Q: What does PBE0 give for antifluorite Li2O?
A: The calculated direct gap Eg,dir is 7.534 eV.

Task: estimate the r2SCAN0 result for tetragonal ScBiO2Te (I4mm) ((110) plane strained biaxially by -2%).
Answer: calculated direct gap Eg,dir 3.385 eV

Task: estimate the r2SCAN+SOC result for monoclinic ordered PbS0.5Te0.5 (Pm).
Answer: calculated direct gap Eg,dir 0.280 eV

Q: What does PBE give for a sheet of WMoSe4?
A: The calculated direct gap Eg,dir is 1.462 eV.

Task: estimate the GW (G0W0 from PBE) result for Zn4SSe2Te (P3m1) (+1.6% biaxial strain in the (0001) plane).
Answer: calculated direct gap Eg,dir 1.237 eV

Q: What does PBE0@PBE give for KClF2 (R-3m)?
A: The calculated direct gap Eg,dir is 6.279 eV.

Q: What does PBE give for tetragonal YTaO4 (P-4m2)?
A: The calculated direct gap Eg,dir is 2.904 eV.
Experimentally, YTaO4 (C2/c) has a band gap of 5.0 eV (transmittance).

Q: What does HSE06@PBE give for Ba2HgB2O6 (R-3m)?
A: The calculated direct gap Eg,dir is 3.253 eV.

Q: What does PBEsol give for La3NbO7 (Cmcm) (+1% biaxial strain in the (001) plane)?
A: The calculated direct gap Eg,dir is 3.075 eV.

Task: estimate the GW (G0W0 from PBE) result for zinc-blende ZnS (F-43m) (-0.5% uniaxial strain along [110]).
Answer: calculated direct gap Eg,dir 3.120 eV
Measurements on unstrained ZnS (sphalerite, F-43m) find a band gap of 3.7 eV (0 K).

Q: What does PBE give for tetragonal Rb2BaZnF6 (P4/mmm)?
A: The calculated direct gap Eg,dir is 4.074 eV.

Task: estimate the HSE06@PBE result for monoclinic AgBiO2 (C2/m) ([001] axis strained uniaxially by +2.4%).
Answer: calculated direct gap Eg,dir 3.119 eV